DFT results

formula & symmetry & experiment & method & result \\
\hline
Ta₃Ge & Pnma, orthorhombic & - & r2SCAN & modulus of rigidity (G) 96 GPa; E-modulus 249 GPa \\
defect chalcopyrite cadmium thioaluminate & - & bulk modulus 44.6 GPa (powder, high-pressure X-ray diffraction) & r2SCAN+rVV10 & K_0 46 GPa \\